Sr2CoH6 (Fm-3m), (111) surface, 4.3 Å film by DFT (PBEsol) => work function Φ 1.29 eV
chalcopyrite AgGaTe₂ by WC => cell volume per atom 30.2 A^3/atom [expt.: volume = 29.51 Å³/atom (diffraction)]
delta′-Ti₂N by DFT-LDA => D(E) averaged from about 0.4 eV below to about 0.4 eV above E_F 0.476 states/eV per atom
HfSn₂Te₃S₂Se, isolated sheet by DFT (PBEsol) => average nearest-neighbour interatomic distance 2.702 Å, distance between the outermost atomic planes 3.919 Å, cell length a 3.717 Å, lattice parameter b 20.66 Å, mean separation ⟨d⟩ between sulfur and its 3 closest neighbors 2.578 Å, mean separation ⟨d⟩ between tellurium and its 3 closest neighbors 2.914 Å
Li₆AgZn (#166) by DFT (PBEsol) => cell volume per atom 16.1 A^3/atom
Ag₈S₃O (#216) by DFT-LDA => enthalpy of formation 0.10 eV atom⁻¹
RuRhAl2 (P4/mmm), Au substituting for Rh, 12.5% Au by r2SCAN meta-GGA => D(E) averaged from about 0.4 eV below to about 0.4 eV above E_F 0.283 states/eV per atom
PdAs2 (Pa-3) by MACE-MPA-0 (machine-learned potential) => cell volume per atom 18.8 A^3/atom [expt.: volume = 17.87 Å³/atom (diffraction)]
B27 FeB by revPBE => D(E) averaged from about 0.2 eV below to about 0.2 eV above E_F 0.767 states/eV per atom, electron spin polarization in an energy window around E_F -73.16 %, maximum site-projected spin moment 1.230 μ_B [expt.: ordered moment = 1.1 μB (for Fe, 4 K, magnetisation)]
GeSi₅N₈ (#6), neutral silicon monovacancy (site 3 of 5), 28-atom cell, from the pure elements by DFT (PBE) => defect formation enthalpy ΔH_f 11.14 eV
YCBr (#12) by PBE+D3(BJ) => cell length a 6.935 Å, lattice parameter b 3.750 Å, lattice parameter c 9.930 Å, D_calc 4.719 g/cc, average nearest-neighbour interatomic distance 2.174 Å, cell angle beta (conventional cell) 99.72 ° [expt.: a = 6.953 Å (on the paper's own axes)]
Ag₂Cu₃Al₅(010) slab (#12), 8.3 Å film by revPBE+D3(BJ) (remark: doubtful: it includes the strain energy of another functional's geometry) => surface formation energy 1.92 J/m^2
CsCl-type MgRh(110) slab, 8.7 Å film by DFT (PBEsol) => D(E) averaged from about 0.2 eV below to about 0.2 eV above E_F 0.913 states/eV per atom
Ge₂SSe (#26), isolated sheet, 2 layers by HSE06@PBE => calculated lowest direct bandgap 1.662 eV [expt.: bulk Ge2SSe (alloy, Pnma): smallest direct gap = 1.38 eV (polarised absorption and photoreflectance)]
α-Ta by WC => D(E) averaged from about 0.2 eV below to about 0.2 eV above E_F 1.311 states/eV per atom, mean magnitude of the group velocity on the Fermi surface 6.152 10⁵ m/s
CsLiCl₂ (#129) by DFT (PBE) => Hill-averaged shear modulus G_H 7.21 GPa, E_Hill 19.04 GPa, elastic constant C11 28.55 GPa, elastic constant C12 25.19 GPa, elastic constant C13 5.71 GPa, elastic constant C33 31.70 GPa
ScGaN₂ (#123) by DFT (PBE) => K_0 191 GPa
CsReN₂F₂ (#15) by PET-MAD-S 1.6 (machine-learned potential) => cell volume per atom 19.4 A^3/atom
chalcopyrite MgSnAs₂ (#122), neutral interstitial arsenic, 32-atom cell by DFT (PBEsol) (remark: doubtful) => cell spin magnetic moment 0.381 μ_B, maximum site-projected spin moment 0.040 μ_B
rock-salt EuO(001) slab, 5.1 Å film by HSEsol => calculated electronic band gap 0.00 eV [expt.: bulk EuO (rock-salt, Fm-3m): optical gap = 1.11 eV (300 K)]
TiCrH (#38) by MACE-MPA-0 (machine-learned potential) (remark: without LO-TO splitting) => highest Γ-point phonon frequency 1589 cm-1
LiAl₃, (111)-oriented slab, about 12 Å thick, with Ga for the outermost Al by DFT (PBEsol) (remark: doubtful) => D(E) averaged from about 0.2 eV below to about 0.2 eV above E_F 0.358 states/eV per atom
Ga₂Al₃ (#12), lithium incorporated on the gallium sublattice, 1 in 12 by DFT (PBEsol) (remark: doubtful: it includes the strain energy of another functional's geometry) => substitution energy -0.47 eV
Fe₂Co₃PtNi₂ (#160) by PET-OMat-S (machine-learned potential) => enthalpy of formation 0.03 eV atom⁻¹
hexagonal close-packed Ni(101̄0) slab, 17.2 Å film by DFT (PBE) => D(E) averaged from about 0.2 eV below to about 0.2 eV above E_F 2.017 states/eV per atom, electron spin polarization in an energy window around E_F -83.76 %, maximum site-projected spin moment 0.720 μ_B
ZnCd3Te4 (P-43m) by DFT-LDA => θ_D from elastic constants 179.6 K
thortveitite-type Y₂Si₂O₇, aluminum incorporated on the silicon sublattice, 25% Al by DFT (PBEsol) => cell length a 6.804 Å, lattice parameter b 9.094 Å, lattice parameter c 4.833 Å, doped-site bond distance d_avg, averaged over the 4 nearest neighbours 1.763 Å, relative variation of the volume per atom 2.278 %
NiSb2O4 (P42/mbc), neutral Sb vacancy, 28-atom cell by r2SCAN+rVV10 (remark: not the ground state) => calculated maximum gap around the Fermi energy 0.445 eV, calculated gap between the highest occupied and lowest unoccupied levels 0.000 eV
W₃Mo₂ (#12) by r2SCAN meta-GGA => cell volume per atom 15.9 A^3/atom
Ga₃AlN₃P (#156) by DFT (PBEsol) => D(E) averaged from about 0.4 eV below to about 0.4 eV above E_F 0.065 states/eV per atom
In₈Se₇S (#6) by PBE+D3(BJ) => enthalpy of formation -0.49 eV atom⁻¹
ZrSnO₄(001) slab (#141), 3.4 Å film by DFT (PBEsol) => electron affinity χ 5.57 eV